Calculated properties

ordered In0.2Al0.8N [I-4]; DFT (r2SCAN); theoretical band-gap energy: 3.40 eV [expt.: In0.2Al0.8N (alloy, P63mc): band gap 4.44 eV (film, in the basal plane, 300 K, spectroscopic ellipsometry)]